First-principles data

Within PBEsol, L10 ZnPt in P4/mmm (on the lattice of MnPt) is found to have a mean density of states in a window of roughly ±0.4 eV centred on E_F of 0.260 states/eV per atom and a frequency of the highest optical mode at Γ in the computed cell of 202.6 cm^-1.
C40 CrSi2 in P6222 was studied in r2SCAN, where its lowest optical phonon frequency at Γ (imaginary shown as negative) equals 210.6 cm^-1, its mean κ_lat (T = 300 K) equals 27.62 W/mK, its κ_L perpendicular to c at 300 K equals 24.59 W/mK, its lattice thermal conductivity in the c direction at 300 K equals 33.70 W/mK and its isotopically pure lattice thermal conductivity κ_pure at 300 K, averaged over x, y and z equals 29.45 W/mK. Experiment gives it a thermal conductivity of 6.28 W/(m K), a thermal conductivity of 10.5 W/(m K) (single crystal, in the basal plane, 300 K, less the electrons' part) and a thermal conductivity of 14.5 W/(m K) (single crystal, along c, 300 K, less the electrons' part).
Na3Ba3AsSb2 in P-62m was studied in r2SCAN, where its hole effective mass m_h* harmonically averaged over directions equals 0.309 m0.
HgHf2Ti in P4/mmm (on the lattice of MgHf2Ti) was studied in r2SCAN, where its lowest optical phonon frequency at Γ (imaginary shown as negative) equals 52.79 cm^-1.
Within PBEsol, RuGa2 in Fddd (+1% biaxial strain in the (100) plane) (remark: doubtful: the gap is so narrow that the bands may be crossed or inverted) is found to have a calculated direct gap E_g,dir of 1.067 eV.
InAl3B2As6 in P3m1 was studied in r2SCAN, where its lowest optical phonon frequency at Γ (imaginary shown as negative) equals 39.86 cm^-1.
Within DD-RSH-CAM, CsCaSb in P4/nmm is found to have a calculated direct gap E_g,dir of 2.607 eV.
Ca2N2S in C2/c was studied in LDA, where its lowest optical phonon frequency at Γ (imaginary shown as negative) equals 102.0 cm^-1.
Within SG4, ordered Hf2Te0.5S0.5 in Amm2 is found to have a mean density of states in a window of roughly ±0.4 eV centred on E_F of 0.431 states/eV per atom.
Within HSE06, NaAg4Br5 in I4/mmm (on the lattice of NaAg4Cl5) is found to have a calculated band gap of 2.25 eV.
BeCdSeTe in Pmm2 (+1% biaxial strain in the (100) plane) was studied in LDA, where its calculated direct gap E_g,dir equals 0.689 eV.
ordered MgS0.25Se0.5Te0.25 in P-4m2 was studied in r2SCAN, where its cell parameter a equals 4.264 Å, its cell length c equals 11.84 Å, its density equals 3.201 g cm⁻³ and its average nearest-neighbor distance ⟨d_NN⟩ equals 2.565 Å.
Zn6SeTe5 in P-4m2 was studied in HSE06, where its calculated direct gap E_g,dir equals 2.203 eV and its hole effective mass m_h* harmonically averaged over directions equals 0.246 m0.
Ni2Ga2Al in P-3m1 (+1% biaxial strain in the (0001) plane) was studied in r2SCAN, where its lowest optical phonon frequency at Γ (imaginary shown as negative) equals 145.6 cm^-1.
Sr2GeO4 in P21/m was studied in vdW-DF2, where its formation energy per atom equals -2.72 eV per atom.
Within HSE06+D3, CS2 in Cmce (at 3 GPa) is found to have a cell parameter a of 5.782 Å, a b of 5.077 Å, a cell length c of 8.787 Å, a density of 1.960 g cm⁻³, an average nearest-neighbor distance ⟨d_NN⟩ of 1.539 Å and a shortest C–X distance (X in the first shell) of 1.539 Å. Experiment gives CS2 (Cmce) a = 6.344, b = 5.524, c = 8.997 Å (single crystal, 143 K, single-crystal X-ray diffraction, on the paper's own axes). Experiment gives CS2 (Cmce) at ambient pressure a density of 1.554 g/cm³.
tetragonal Cu2HgI4 (-3% uniaxial strain along [001]) was studied in LDA, where its lowest optical phonon frequency at Γ (imaginary shown as negative) equals 39.62 cm^-1.
Within BLYP, Co2FeSn in P4/mmm is found to have a magnetization M of 1.37 μ_B/atom. In the lab, Co2FeSn (Fm-3m) shows a saturation moment per atom of 1.295 μB (film, 5 K, magnetometry).
Within HSEsol, NaLiCdO2 in C2/m (+0.75% biaxial strain in the (001) plane) is found to have a mean atomic volume of 12.7 Å3/atom.
Within r2SCAN+rVV10, Ni3Sn in I4/mmm (-3% biaxial strain in the (110) plane, other dimensions held) is found to have a calculated band gap of 0.00 eV. Experiment gives unstrained Ni3Sn (P63/mmc) a band gap of 0 eV (a metal, no gap).
Within HSE06+D3, S in C2221 (+1.5% biaxial strain in the (001) plane, other dimensions held) is found to have an average nearest-neighbor distance ⟨d_NN⟩ of 2.007 Å, a shortest S–X distance (X in the first shell) of 2.007 Å and a longest S–neighbour distance in the first coordination sphere of 2.007 Å.
Ba2SrAg in P4mm was studied in HSE06 (remark: without LO-TO splitting), where its highest-frequency Γ mode without LO–TO splitting equals 98 cm^-1.
Within PBEsol, LaRu2GeSi in I4mm is found to have a formation energy per atom of -0.79 eV per atom.
Within HSE06, CdHg3Te4 in Pmm2 is found to have a mean atomic volume of 35.3 Å3/atom.
YSc2GaO in P4/mmm was studied in vdW-DF2 (remark: doubtful: it includes the strain energy of another functional's geometry), where its formation energy per atom equals -1.50 eV per atom.
Within HSE06, Zn2Sb2O7 in C2/c is found to have a calculated band gap of 3.41 eV.
Within r2SCAN, Sc2HfN in Immm (+1.2% biaxial strain in the (001) plane) is found to have a longest N–neighbour distance in the first coordination sphere of 2.250 Å and a relative change in the (001) interplanar spacing of -0.682 %.
Within HSE06, GaPV2O8 in C2/m (on the lattice of AlGaV2O8) is found to have a calculated band gap of 2.08 eV.
Within LDA, Y2CuZnAs2O2 in P-4m2 (+2.4% biaxial strain in the (110) plane, other dimensions held) is found to have a mean density of states in a window of roughly ±0.2 eV centred on E_F of 0.187 states/eV per atom, an elastic strain energy of 11.38 meV per atom and a mean biaxial stress (tension positive) of 4.509 GPa.
ordered Ga0.75Al0.25P0.25As0.75 in Pmm2 (+1.5% biaxial strain in the (001) plane, other dimensions held) was studied in r2SCAN+D4, where its calculated direct gap E_g,dir equals 1.415 eV.
KNi2Se2 in I4/mmm (at 8 GPa) was studied in PBEsol, where its e-ph resistivity at 300 K (I ∥ ab) equals 60.71 μΩ-cm, its 300 K lattice-scattering resistivity along c equals 130.8 μΩ-cm, its electron-phonon coupling strength λ equals 0.735 and its mean free path l_e of conduction electrons at 300 K equals 2.012 nm. Experimentally, KNi2Se2 (I4/mmm) at ambient pressure has a resistivity of 350 μΩ cm (polycrystal, 295 K).
Within r2SCAN, Cs2PtI6 in Fm-3m is found to have a calculated direct gap E_g,dir of 0.768 eV. When it is measured, the band gap is 1.3 eV (powder, experimental gap).